Relaxed structures from a DFT study of Ni on Mg's site in MgAl2O4 (Fd-3m)

They can include metastable forms and reference structures, such as a clean host or a free molecule. Learned potentials proposed many of the starting structures, and made any amorphous part.

A periodic cell (Al24Mg11NiO48, charge +1, net moment 3 μB), relaxed in HSE06 with forces of up to 0.15 eV/Å left:
84
Lattice="-8.0847 -4.0424 4.0424 -4.0424 4.0424 8.0847 -4.0424 8.0847 -4.0424" pbc="T T T"
Al -4.03 6.029 -2.032
O -5.925 6.189 -1.928
O -10.043 3.975 -0.06
O -4.133 6.194 -0.139
O -5.927 7.985 -0.136
Al -2.043 2.007 0.006
Al -8.057 4.053 0.004
Al -6.049 6.07 -0.012
O -3.932 1.904 0.112
O -6.163 4.162 0.101
O -7.967 5.958 0.102
Mg -7.081 1.009 1.015
Ni -11.115 5.051 1.007
Mg -7.07 9.093 1.006
O -3.933 0.109 1.908
O -10.213 1.896 1.91
O -2.127 1.903 1.905
O -7.972 4.162 1.9
O -6.161 5.959 1.895
Al -2.044 0.005 2.009
Al -4.047 2.021 2.021
Al -6.05 4.043 2.016
Al -8.056 6.058 2.006
O -8.183 -0.138 2.15
O -5.955 2.136 2.126
O -4.146 3.932 2.121
O -12.183 3.975 2.079
O -10.043 6.126 2.079
O -8.213 7.952 2.116
Mg -5.057 -1.007 3.026
Mg -9.093 3.039 3.029
Mg -5.042 7.064 3.028
O -9.973 -0.138 3.939
O -4.15 2.131 3.928
O -5.949 3.94 3.923
O -8.217 6.158 3.906
O -10.007 7.952 3.91
O -8.144 -1.964 3.978
Al -8.076 0.025 4.046
Al -6.06 2.033 4.034
Al -4.04 4.038 4.031
Al -8.088 8.066 4.034
O -7.973 1.918 4.15
Al -12.118 4.053 4.065
Al -10.117 6.058 4.067
O -6.178 0.113 4.152
O -10.222 4.162 4.151
O -12.02 5.957 4.156
O -6.174 8.171 4.153
O -7.971 9.98 4.151
Mg -11.107 1.009 5.041
Mg -7.073 5.053 5.05
Mg -11.117 9.093 5.052
O -7.97 0.113 5.945
O -6.176 1.917 5.946
O -7.969 8.171 5.949
O -12.022 4.163 5.959
O -3.926 4.151 5.953
O -10.228 5.959 5.961
Al -6.071 0.028 6.051
Al -8.088 2.033 6.062
Al -10.106 4.043 6.072
Al -12.135 6.069 6.074
Al -6.055 8.063 6.067
O -9.997 2.136 6.168
O -8.199 3.94 6.173
O -14.05 6.189 6.198
O -5.929 6.154 6.193
O -12.258 7.985 6.196
Mg -9.097 -1.007 7.065
Mg -5.052 3.029 7.07
Mg -9.094 7.064 7.081
O -8.194 2.131 7.972
O -10.001 3.932 7.976
O -12.261 6.194 7.989
Al -10.102 2.021 8.076
Al -8.092 4.038 8.082
Al -14.154 6.029 8.093
O -10.215 0.109 8.189
O -12.01 1.904 8.19
O -6.17 4.151 8.197
O -10.218 1.903 9.996
Al -10.114 0.005 10.079
Al -12.116 2.007 10.079

A periodic cell (Al24Mg11NiO48, net moment 2 μB), relaxed in HSE06:
84
Lattice="-8.0847 -4.0424 4.0424 -4.0424 4.0424 8.0847 -4.0424 8.0847 -4.0424" pbc="T T T"
Al -4.036 6.058 -2.025
O -5.945 6.177 -1.916
O -9.986 3.924 -0.094
O -4.149 6.172 -0.112
O -5.945 7.977 -0.115
Al -2.034 2.025 -0.01
Al -8.076 4.041 0.003
Al -6.057 6.064 -0.003
O -3.935 1.906 0.111
O -6.166 4.153 0.107
O -7.966 5.951 0.109
Mg -7.07 1.011 1.008
Ni -11.127 5.067 0.995
Mg -7.07 9.092 1.011
O -3.929 0.106 1.91
O -10.217 1.901 1.905
O -2.128 1.906 1.904
O -7.959 4.151 1.908
O -6.167 5.953 1.908
Al -2.017 0 2.018
Al -4.04 2.016 2.021
Al -6.055 4.04 2.019
Al -8.077 6.057 2.019
O -8.2 -0.107 2.118
O -5.947 2.129 2.13
O -12.216 3.925 2.136
O -4.147 3.928 2.13
O -9.985 6.153 2.137
O -8.199 7.967 2.124
Mg -5.053 -1.017 3.034
Mg -9.109 3.046 3.013
Mg -5.049 7.072 3.031
O -8.224 -1.888 3.899
O -10.004 -0.107 3.923
O -4.15 2.128 3.931
O -5.946 3.93 3.93
O -8.193 6.172 3.929
O -9.999 7.967 3.923
Al -8.094 0.016 4.029
Al -6.063 2.022 4.039
Al -12.12 4.041 4.045
Al -4.037 4.037 4.04
Al -10.103 6.057 4.045
Al -8.086 8.081 4.037
O -6.181 0.108 4.149
O -7.977 1.92 4.145
O -6.176 8.191 4.144
O -7.973 9.991 4.149
O -10.214 4.151 4.163
O -12.013 5.951 4.156
Mg -7.076 5.045 5.046
Mg -11.115 1.011 5.053
Mg -11.112 9.092 5.053
O -7.974 0.108 5.942
O -6.174 1.911 5.948
O -7.979 8.191 5.947
O -12.015 4.153 5.956
O -3.928 4.155 5.952
O -10.215 5.953 5.956
Al -6.065 -0.001 6.057
Al -8.084 2.022 6.059
Al -10.103 4.04 6.067
Al -12.125 6.064 6.065
Al -6.068 8.082 6.054
O -9.993 2.129 6.175
O -8.193 3.93 6.176
O -14.038 6.177 6.178
O -5.961 6.175 6.161
O -12.238 7.977 6.178
Mg -9.088 -1.017 7.069
Mg -5.049 3.033 7.074
Mg -9.092 7.072 7.073
O -8.192 2.127 7.973
O -9.992 3.927 7.975
O -12.234 6.172 7.973
Al -10.101 2.016 8.083
Al -8.083 4.037 8.085
Al -14.147 6.058 8.086
O -10.212 0.106 8.193
O -12.012 1.906 8.188
O -6.171 4.155 8.195
O -10.218 1.907 9.995
Al -10.105 0 10.104
Al -12.132 2.024 10.088

A periodic cell (Al24Mg11NiO48, charge -1, net moment 1 μB), relaxed in HSE06:
84
Lattice="-8.0847 -4.0424 4.0424 -4.0424 4.0424 8.0847 -4.0424 8.0847 -4.0424" pbc="T T T"
Al -4.036 6.096 -2.027
Al -6.048 8.085 -2.017
O -5.963 6.166 -1.904
O -9.95 3.9 -0.166
O -4.154 6.168 -0.097
O -5.964 7.973 -0.095
Al -2.015 2.024 -0.007
Al -8.088 4.046 -0.009
Al -6.058 6.068 0
O -3.938 1.912 0.11
O -6.167 4.152 0.111
O -7.954 5.953 0.114
Ni -11.018 5.134 0.936
Mg -7.064 1.015 1.004
Mg -7.074 9.104 1.002
O -3.946 0.099 1.922
O -10.211 1.911 1.902
O -2.147 1.913 1.909
O -7.957 4.155 1.907
O -6.164 5.954 1.915
Al -4.046 2.013 2.022
Al -6.06 4.046 2.015
Al -8.079 6.071 2.026
Al -10.094 8.087 2.028
O -8.196 -0.093 2.111
O -5.952 2.137 2.129
O -4.15 3.932 2.127
O -8.175 7.996 2.135
O -12.276 3.905 2.166
O -9.932 6.222 2.189
Mg -9.119 3.063 3.001
Mg -5.051 7.088 3.025
Mg -5.09 -1.048 3.069
O -8.249 -1.875 3.869
O -10.011 -0.093 3.92
O -4.154 2.138 3.927
O -5.948 3.933 3.926
O -9.98 8 3.948
Al -8.089 -0.005 4.033
Al -6.066 2.029 4.043
Al -4.033 4.044 4.033
Al -12.123 4.051 4.017
Al -10.093 6.074 4.036
O -8.169 6.191 3.95
Al -8.075 8.098 4.043
O -7.98 1.928 4.144
O -6.165 8.211 4.144
O -7.964 9.996 4.148
O -6.176 0.137 4.154
O -10.207 4.159 4.164
O -12.005 5.96 4.156
Mg -7.071 5.047 5.049
Mg -11.113 9.11 5.046
Mg -11.115 1.015 5.054
O -7.968 0.125 5.946
O -12.007 4.157 5.946
O -3.927 4.154 5.928
O -10.204 5.959 5.95
O -6.165 1.931 5.959
O -7.971 8.212 5.952
Al -8.078 2.029 6.056
Al -10.103 4.049 6.057
Al -12.119 6.069 6.055
O -14.023 6.164 6.15
O -5.972 6.188 6.15
Al -14.139 8.083 6.059
O -9.992 2.136 6.17
O -8.194 3.936 6.174
O -12.216 7.976 6.151
Mg -9.07 -1.031 7.048
Mg -5.021 3.067 7.101
Mg -9.087 7.087 7.067
O -8.197 2.135 7.966
O -9.993 3.932 7.966
O -12.215 6.166 7.961
Al -10.103 2.017 8.074
Al -8.087 4.041 8.091
Al -14.142 6.085 8.077
O -10.205 0.103 8.174
O -12.014 1.913 8.179
O -6.193 4.154 8.194
O -10.215 1.91 9.965
Al -12.13 2.024 10.102
Al -14.149 4.054 10.096

A periodic cell (Al24Mg11NiO48, charge -2), relaxed in HSE06 with forces of up to 0.14 eV/Å left:
84
Lattice="-8.0847 -4.0424 4.0424 -4.0424 4.0424 8.0847 -4.0424 8.0847 -4.0424" pbc="T T T"
Al -4.035 6.102 -2.023
Al -6.049 8.072 -2.018
O -5.968 6.15 -1.908
O -9.95 3.891 -0.161
O -4.149 6.153 -0.088
O -5.966 7.965 -0.091
Al -2.057 1.989 -0.024
Al -8.112 4.045 -0.003
Al -6.053 6.061 -0.008
O -3.958 1.899 0.106
O -6.165 4.151 0.104
O -7.936 5.946 0.118
Mg -7.065 1.006 1.031
Ni -11.126 5.817 0.991
Mg -7.087 9.102 0.994
O -3.973 0.078 1.942
O -10.205 1.901 1.911
O -2.174 1.89 1.902
O -7.931 4.143 1.911
O -6.155 5.951 1.915
Al -10.097 0.003 2.02
Al -4.052 1.991 2.026
Al -6.045 4.041 2
Al -8.055 6.055 2.035
O -8.183 -0.13 2.128
O -5.943 2.151 2.117
O -4.14 3.927 2.107
O -8.178 7.981 2.132
O -12.281 3.891 2.168
O -9.863 6.132 2.253
Mg -9.122 3.074 2.995
Mg -5.052 7.087 3.029
Mg -5.15 -1.089 3.122
O -8.345 -2.022 3.773
O -9.988 -0.13 3.934
O -4.144 2.148 3.913
O -5.931 3.951 3.91
O -9.985 7.983 3.938
Al -12.12 4.045 4.006
Al -4 4.026 4.006
O -8.143 6.197 3.972
Al -8.075 8.096 4.041
Al -8.039 -0.083 4.078
O -6.132 0.242 4.129
O -7.98 1.963 4.137
Al -6.072 2.072 4.052
Al -10.081 6.056 4.062
O -6.159 8.216 4.149
O -10.206 4.145 4.184
O -11.998 5.947 4.181
O -7.965 9.99 4.152
Mg -7.075 5.025 5.042
Mg -11.122 9.104 5.03
Mg -11.086 1.007 5.051
O -3.918 4.124 5.887
Al -6.076 -0.035 6.04
O -7.988 0.244 5.985
O -6.151 1.973 5.966
Al -8.065 2.073 6.045
O -12.013 4.152 5.953
O -10.203 5.951 5.961
O -7.968 8.217 5.957
Al -10.117 4.042 6.071
O -14.026 6.148 6.149
Al -12.127 6.062 6.064
O -6.004 6.19 6.113
Al -14.133 8.07 6.071
O -10 2.151 6.173
O -8.207 3.952 6.187
O -12.206 7.966 6.15
Mg -8.995 -1.086 6.969
Mg -5.004 3.087 7.111
Mg -9.089 7.088 7.064
O -8.203 2.149 7.973
O -10.008 3.928 7.976
O -12.205 6.153 7.969
O -10.176 0.079 8.146
Al -10.09 1.992 8.063
Al -8.109 4.027 8.118
Al -14.14 6.102 8.081
O -12.009 1.897 8.161
O -6.228 4.123 8.197
O -10.215 1.887 9.94
Al -12.142 1.989 10.061

A periodic cell (Al24Mg11NiO48, charge +2, net moment 4 μB), relaxed in HSE06 with forces of up to 0.14 eV/Å left:
84
Lattice="-8.0847 -4.0424 4.0424 -4.0424 4.0424 8.0847 -4.0424 8.0847 -4.0424" pbc="T T T"
Al -4.027 6.03 -2.034
O -5.924 6.196 -1.931
O -10.041 3.973 -0.064
O -4.135 6.195 -0.142
O -5.927 7.986 -0.135
Al -2.039 2.014 0.011
Al -8.058 4.054 0.005
Al -6.048 6.07 -0.015
O -3.939 1.903 0.109
O -6.161 4.16 0.1
O -7.961 5.956 0.104
Mg -7.094 1.016 1.007
Ni -11.109 5.049 1.014
Mg -7.06 9.087 1.016
O -3.932 0.116 1.908
O -10.21 1.891 1.913
O -2.126 1.909 1.911
O -7.971 4.158 1.902
O -6.159 5.952 1.896
Al -2.028 0.005 2.023
Al -4.047 2.02 2.02
Al -6.065 4.047 2
Al -8.058 6.056 2.004
O -5.954 2.132 2.122
O -4.148 3.925 2.123
O -12.186 3.973 2.081
O -10.043 6.134 2.08
O -8.213 7.952 2.115
O -8.188 -0.143 2.15
Mg -5.049 -1.015 3.041
Mg -9.104 3.045 3.019
Mg -5.053 7.069 3.021
O -9.972 -0.143 3.935
O -4.145 2.134 3.931
O -5.944 3.926 3.918
O -8.217 6.158 3.905
O -10.007 7.952 3.91
O -8.145 -1.956 3.977
Al -8.075 0.022 4.048
Al -6.066 2.025 4.033
Al -4.036 4.039 4.025
Al -8.089 8.064 4.034
O -7.978 1.918 4.144
Al -12.118 4.054 4.064
Al -10.119 6.057 4.064
O -7.973 9.976 4.149
O -6.176 0.123 4.153
O -10.221 4.159 4.151
O -12.019 5.956 4.162
O -6.174 8.17 4.152
Mg -11.115 1.016 5.028
Mg -7.081 5.06 5.042
Mg -11.106 9.087 5.063
O -7.97 0.123 5.946
O -3.921 4.162 5.946
O -7.97 8.17 5.949
O -6.171 1.923 5.951
O -12.023 4.16 5.962
O -10.227 5.952 5.964
Al -6.064 0.02 6.058
Al -8.09 2.024 6.056
Al -10.123 4.047 6.057
Al -12.137 6.07 6.074
Al -6.065 8.069 6.058
O -10 2.132 6.169
O -8.206 3.925 6.179
O -14.054 6.197 6.198
O -5.93 6.15 6.192
O -12.257 7.986 6.196
Mg -9.082 -1.016 7.073
Mg -5.04 3.025 7.082
Mg -9.102 7.069 7.069
O -8.192 2.134 7.978
O -10 3.925 7.974
O -12.265 6.195 7.987
Al -10.103 2.02 8.076
Al -8.096 4.039 8.088
Al -14.156 6.03 8.096
O -10.214 0.116 8.19
O -12.013 1.903 8.184
O -6.176 4.161 8.201
O -10.211 1.91 9.997
Al -10.099 0.005 10.095
Al -12.111 2.014 10.084

A periodic cell (Al24Mg11NiO48, charge +4), relaxed in HSE06 with forces of up to 0.13 eV/Å left:
84
Lattice="-8.0847 -4.0424 4.0424 -4.0424 4.0424 8.0847 -4.0424 8.0847 -4.0424" pbc="T T T"
Al -4.014 5.91 -2.039
O -5.876 6.215 -1.957
O -4.089 6.235 -0.185
O -5.882 8.009 -0.175
Al -2.14 1.98 0.025
O -10.118 4.046 0.045
Al -7.965 4.077 0.013
Al -6.011 6.088 -0.035
O -3.962 1.89 0.129
O -6.124 4.192 0.085
O -7.94 5.975 0.088
Mg -7.084 1.008 1.04
Ni -11.121 5.032 1.004
Mg -7.079 9.1 0.992
O -3.971 0.104 1.918
O -10.207 1.845 1.917
O -2.131 1.885 1.902
O -7.954 4.191 1.882
O -6.113 5.979 1.862
Al -2.143 0.008 1.999
Al -4.073 2.022 2.03
O -12.078 4.044 2.009
Al -6.015 4.049 2.013
O -10.165 6.027 1.965
Al -7.948 6.059 1.984
O -5.969 2.155 2.123
O -4.132 3.929 2.098
O -8.255 7.913 2.088
O -8.16 -0.193 2.195
Mg -5.09 -1.005 3.036
Mg -9.107 3.078 3.016
Mg -5.015 7.041 3.028
O -4.155 2.137 3.925
O -5.936 3.975 3.907
O -8.266 6.126 3.857
O -10.036 7.913 3.868
O -9.928 -0.193 3.964
Al -6.061 2.085 4.025
Al -4.034 4.031 3.997
Al -8.103 8.017 4.02
O -8.032 -2.053 4.087
Al -8.067 0.144 4.057
O -7.981 1.978 4.142
O -6.19 0.145 4.158
Al -12.11 4.077 4.158
O -10.241 4.19 4.169
O -12.036 5.976 4.184
Al -10.14 6.058 4.174
O -6.177 8.097 4.164
O -7.968 9.93 4.155
Mg -11.082 1.009 5.04
Mg -11.133 9.101 5.044
Mg -7.074 5.045 5.05
O -7.965 0.144 5.933
O -6.179 1.977 5.943
O -3.91 4.146 5.946
O -7.96 8.098 5.947
Al -6.087 0.151 6.036
O -12.04 4.192 6
O -10.261 5.981 6.01
Al -8.097 2.084 6.061
Al -10.112 4.051 6.107
Al -12.158 6.088 6.112
Al -6.037 8.003 6.087
O -9.999 2.157 6.157
O -8.217 3.974 6.188
O -5.881 6.105 6.242
O -14.08 6.216 6.248
O -12.299 8.008 6.241
Mg -9.088 -1.006 7.032
Mg -5.041 3.044 7.082
Mg -9.095 7.041 7.109
O -8.199 2.139 7.967
O -10.025 3.928 7.989
O -12.309 6.235 8.034
Al -10.095 2.021 8.051
Al -8.125 4.032 8.091
Al -14.163 5.909 8.109
O -10.206 0.102 8.151
O -11.996 1.89 8.162
O -6.175 4.146 8.213
Al -10.124 0.009 9.979
O -10.22 1.886 9.993
Al -12.098 1.979 9.985

A periodic cell (Al24Mg11NiO48, charge +3, net moment 5 μB), relaxed in HSE06 with forces of up to 0.21 eV/Å left:
84
Lattice="-8.0847 -4.0424 4.0424 -4.0424 4.0424 8.0847 -4.0424 8.0847 -4.0424" pbc="T T T"
Al -4.03 6.018 -2.033
O -5.921 6.197 -1.932
O -10.044 3.99 -0.068
O -4.131 6.198 -0.148
O -5.925 7.991 -0.135
Al -2.042 2.014 0.011
Al -8.056 4.054 0.003
Al -6.04 6.073 -0.016
O -3.942 1.903 0.113
O -6.163 4.163 0.103
O -7.953 5.96 0.106
Mg -7.097 1.014 1.008
Ni -11.12 5.035 1.003
Mg -7.061 9.093 1.014
O -3.935 0.118 1.912
O -10.217 1.89 1.907
O -2.123 1.911 1.912
O -7.971 4.156 1.901
O -6.155 5.957 1.896
Al -2.035 0.005 2.026
Al -4.049 2.02 2.02
Al -6.056 4.048 1.996
Al -8.037 6.054 1.994
O -5.961 2.129 2.126
O -4.145 3.922 2.122
O -12.191 3.991 2.08
O -10.046 6.093 2.078
O -8.223 7.949 2.117
O -8.184 -0.146 2.154
Mg -5.046 -1.016 3.036
Mg -9.106 3.035 3.018
Mg -5.046 7.07 3.024
O -9.97 -0.146 3.939
O -4.148 2.135 3.931
O -5.946 3.932 3.912
O -8.232 6.158 3.891
O -10.006 7.949 3.9
O -8.147 -1.958 3.976
Al -8.076 0.015 4.047
Al -6.064 2.038 4.033
Al -4.03 4.042 4.021
Al -8.087 8.065 4.037
Al -12.12 4.054 4.068
Al -10.13 6.054 4.087
O -6.173 0.111 4.167
O -7.971 1.911 4.153
O -10.222 4.156 4.153
O -12.017 5.96 4.17
O -6.179 8.166 4.153
O -7.973 9.98 4.15
Mg -11.115 1.013 5.026
Mg -7.078 5.061 5.046
Mg -11.109 9.092 5.063
O -7.957 0.11 5.95
O -3.918 4.165 5.942
O -7.971 8.166 5.945
O -6.173 1.942 5.95
O -12.02 4.162 5.961
O -10.227 5.957 5.969
Al -6.057 0.069 6.066
Al -8.091 2.038 6.06
Al -10.128 4.048 6.067
Al -12.14 6.073 6.084
Al -6.062 8.059 6.061
O -9.998 2.128 6.163
O -8.212 3.932 6.178
O -5.933 6.147 6.191
O -14.056 6.197 6.202
O -12.259 7.991 6.198
Mg -9.087 -1.016 7.077
Mg -5.04 3.035 7.083
Mg -9.099 7.07 7.078
O -8.193 2.135 7.976
O -10.002 3.922 7.979
O -12.271 6.198 7.993
Al -10.104 2.02 8.074
Al -8.102 4.042 8.094
Al -14.157 6.018 8.093
O -10.212 0.118 8.189
O -12.011 1.903 8.18
O -6.181 4.164 8.205
O -10.211 1.911 10
Al -10.097 0.005 10.088
Al -12.113 2.014 10.081

A periodic cell (Al24Mg11NiO48, charge +4, net moment 4 μB), relaxed in HSE06 with forces of up to 0.15 eV/Å left:
84
Lattice="-8.0847 -4.0424 4.0424 -4.0424 4.0424 8.0847 -4.0424 8.0847 -4.0424" pbc="T T T"
Al -4.028 6.003 -2.037
O -5.914 6.193 -1.936
O -4.126 6.202 -0.159
O -5.902 7.986 -0.156
Al -2.053 2.009 0.016
O -10.064 4.002 -0.041
Al -8.053 4.056 0.018
Al -6.038 6.074 -0.021
O -3.943 1.899 0.12
O -6.164 4.169 0.107
O -7.954 5.958 0.105
Mg -7.09 1.01 1.01
Ni -11.12 5.057 1.002
Mg -7.06 9.09 1.003
O -3.941 0.108 1.913
O -10.216 1.893 1.906
O -2.129 1.903 1.911
O -7.973 4.166 1.9
O -6.146 5.961 1.888
Al -2.056 0.005 2.003
Al -4.049 2.011 2.027
Al -6.059 4.045 2.01
Al -8.033 6.054 1.997
O -5.965 2.134 2.125
O -4.153 3.918 2.127
O -12.164 4.002 2.058
O -10.063 6.091 2.059
O -8.224 7.939 2.111
O -8.179 -0.147 2.157
Mg -5.06 -1.017 3.032
Mg -9.102 3.046 3.02
Mg -5.038 7.061 3.026
O -9.965 -0.147 3.943
O -4.151 2.132 3.932
O -5.946 3.934 3.916
O -8.229 6.154 3.893
O -10.011 7.939 3.898
O -8.129 -1.971 3.993
Al -8.081 0.044 4.042
Al -6.06 2.041 4.035
Al -4.032 4.037 4.033
Al -8.092 8.054 4.031
O -7.977 1.926 4.146
Al -12.104 4.056 4.07
O -10.222 4.167 4.15
Al -10.126 6.054 4.09
O -7.975 9.974 4.147
O -6.182 0.122 4.165
O -12.018 5.958 4.168
O -6.181 8.161 4.157
Mg -11.112 1.01 5.033
Mg -7.072 5.062 5.05
Mg -11.119 9.09 5.062
O -7.958 0.122 5.941
O -3.921 4.163 5.944
O -7.965 8.161 5.942
O -6.171 1.938 5.952
O -12.015 4.169 5.959
O -10.234 5.961 5.976
Al -6.065 0.067 6.058
Al -8.087 2.041 6.062
Al -10.113 4.045 6.064
Al -12.143 6.073 6.085
Al -6.05 8.053 6.072
O -9.998 2.135 6.157
O -8.206 3.934 6.176
O -5.92 6.149 6.202
O -14.059 6.193 6.208
O -12.279 7.986 6.22
Mg -9.09 -1.017 7.062
Mg -5.044 3.046 7.079
Mg -9.096 7.061 7.085
O -8.191 2.132 7.972
O -9.995 3.918 7.969
O -12.281 6.202 7.997
Al -10.096 2.011 8.074
Al -8.09 4.037 8.09
Al -14.159 6.003 8.094
O -10.21 0.108 8.181
O -12.003 1.9 8.18
O -6.178 4.163 8.201
O -10.211 1.903 9.993
Al -10.119 0.005 10.066
Al -12.107 2.009 10.069

A periodic cell (Al24Mg11NiO48, charge +4, net moment 6 μB), relaxed in HSE06 with forces of up to 0.16 eV/Å left:
84
Lattice="-8.0847 -4.0424 4.0424 -4.0424 4.0424 8.0847 -4.0424 8.0847 -4.0424" pbc="T T T"
Al -4.029 6.026 -2.039
O -5.928 6.194 -1.929
O -10.046 3.978 -0.062
O -4.135 6.193 -0.148
O -5.921 7.993 -0.144
Al -2.033 2 0.009
Al -8.075 4.043 0.006
Al -6.04 6.079 -0.02
O -3.936 1.911 0.112
O -6.175 4.167 0.114
O -7.955 5.952 0.112
Mg -7.094 1.016 1.009
Ni -11.119 5.03 1.003
Mg -7.06 9.096 1.007
O -3.931 0.12 1.904
O -10.213 1.881 1.91
O -2.126 1.918 1.908
O -7.977 4.148 1.902
O -6.162 5.962 1.893
Al -2.03 0.006 2.01
Al -4.039 2.023 2.022
Al -6.058 4.052 2.008
Al -8.049 6.052 1.999
O -5.963 2.128 2.129
O -4.154 3.927 2.122
O -12.184 3.978 2.076
O -10.043 6.089 2.079
O -8.223 7.948 2.116
O -8.188 -0.154 2.168
Mg -5.044 -1.013 3.023
Mg -9.102 3.017 3.021
Mg -5.047 7.072 3.02
O -9.954 -0.153 3.935
O -4.153 2.14 3.926
O -5.949 3.937 3.912
O -8.231 6.163 3.891
O -10.006 7.948 3.899
O -8.14 -1.963 3.983
Al -6.054 2.039 4.039
Al -12.116 4.043 4.048
Al -4.036 4.047 4.035
Al -8.086 8.079 4.037
Al -8.056 -0.008 4.066
O -10.22 4.148 4.146
Al -10.123 6.052 4.074
O -6.18 8.168 4.146
O -7.976 9.977 4.146
O -6.165 0.106 4.17
O -7.962 1.895 4.16
O -12.01 5.952 4.167
Mg -11.113 1.016 5.028
Mg -7.073 5.061 5.049
Mg -11.116 9.095 5.062
O -12.009 4.167 5.948
O -3.926 4.164 5.947
O -7.976 8.168 5.942
O -7.953 0.106 5.957
O -6.171 1.932 5.951
O -10.23 5.962 5.961
Al -6.078 8.066 6.045
Al -6.057 0.056 6.065
Al -8.083 2.039 6.068
Al -10.115 4.052 6.065
Al -12.143 6.079 6.082
O -9.994 2.128 6.159
O -8.211 3.937 6.174
O -14.052 6.195 6.194
O -5.933 6.16 6.189
O -12.266 7.993 6.202
Mg -9.099 -1.013 7.079
Mg -5.042 3.038 7.08
Mg -9.103 7.071 7.076
O -8.196 2.14 7.969
O -10 3.927 7.969
O -12.271 6.193 7.988
Al -10.101 2.023 8.084
Al -8.088 4.047 8.087
Al -14.161 6.026 8.094
O -10.218 0.121 8.191
O -12.011 1.911 8.186
O -6.176 4.164 8.197
O -10.214 1.917 9.996
Al -10.112 0.006 10.092
Al -12.113 2 10.089

A periodic cell (Al24Mg11NiO48, charge +4), relaxed in DD-RSH-CAM with forces of up to 0.16 eV/Å left:
84
Lattice="-8.0847 -4.0424 4.0424 -4.0424 4.0424 8.0847 -4.0424 8.0847 -4.0424" pbc="T T T"
Al -4.025 5.976 -2.036
O -5.891 6.22 -1.941
O -4.126 6.204 -0.163
O -5.909 7.989 -0.142
Al -2.073 2.016 0.022
O -10.031 4.056 -0.02
Al -8.038 4.062 0.003
Al -6.029 6.075 -0.026
O -3.943 1.891 0.12
O -6.153 4.167 0.1
O -7.935 5.959 0.101
Mg -7.106 1.021 1.009
Ni -11.16 5.019 0.966
Mg -7.058 9.08 1.027
O -3.936 0.121 1.923
O -10.223 1.861 1.899
O -2.14 1.912 1.915
O -7.957 4.167 1.888
O -6.144 5.946 1.888
Al -2.044 0.015 2.037
Al -4.03 2.011 2.037
Al -6.068 4.051 1.98
Al -7.999 6.043 1.977
O -10.179 6.063 1.961
O -5.966 2.142 2.131
O -4.16 3.9 2.144
O -12.131 4.055 2.101
O -8.26 7.909 2.092
O -8.184 -0.159 2.159
Mg -9.131 3.067 2.991
Mg -5.043 7.06 3.017
Mg -5.05 -1.019 3.052
O -9.962 -0.161 3.938
O -4.145 2.145 3.948
O -5.941 3.924 3.921
O -8.272 6.131 3.851
O -10.032 7.909 3.868
O -8.063 -1.914 4.044
Al -8.09 0.046 4.037
Al -6.047 2.05 4.037
Al -4.015 4.038 4.045
Al -8.106 8.038 4.019
O -7.992 1.938 4.135
Al -12.12 4.06 4.085
Al -10.148 6.041 4.12
O -6.196 8.135 4.149
O -6.193 0.179 4.161
O -10.234 4.165 4.167
O -12.025 5.957 4.192
O -7.97 9.957 4.154
Mg -11.12 1.014 5.018
Mg -7.086 5.096 5.034
Mg -11.094 9.079 5.069
O -7.969 0.174 5.937
O -7.974 8.136 5.929
O -6.171 1.943 5.957
Al -10.147 4.053 6.047
O -12.023 4.165 5.971
O -3.9 4.183 5.954
O -10.235 5.945 5.979
Al -6.076 0.059 6.053
Al -8.085 2.042 6.075
Al -12.151 6.075 6.093
Al -6.072 8.044 6.051
O -9.994 2.142 6.158
O -8.206 3.918 6.185
O -5.902 6.138 6.219
O -14.065 6.218 6.23
O -12.265 7.988 6.214
Mg -9.074 -1.025 7.074
Mg -5.028 3.039 7.093
Mg -9.105 7.059 7.082
O -8.174 2.146 7.98
O -9.972 3.894 7.959
O -12.29 6.204 7.997
Al -10.088 2.004 8.092
Al -8.066 4.039 8.116
Al -14.161 5.975 8.098
O -10.201 0.121 8.187
O -12.001 1.895 8.178
O -6.164 4.181 8.221
O -10.204 1.915 9.981
Al -10.087 0.014 10.08
Al -12.1 2.017 10.054
